C7H15N3O6 (P1): theory against experiment

### Volume
| source | value | notes |
|---|---|---|
| lab | 8.51 Å³/atom | 105 K, diffraction |
| r²SCAN+rVV10 | 8.1 Å³/atom | calculated |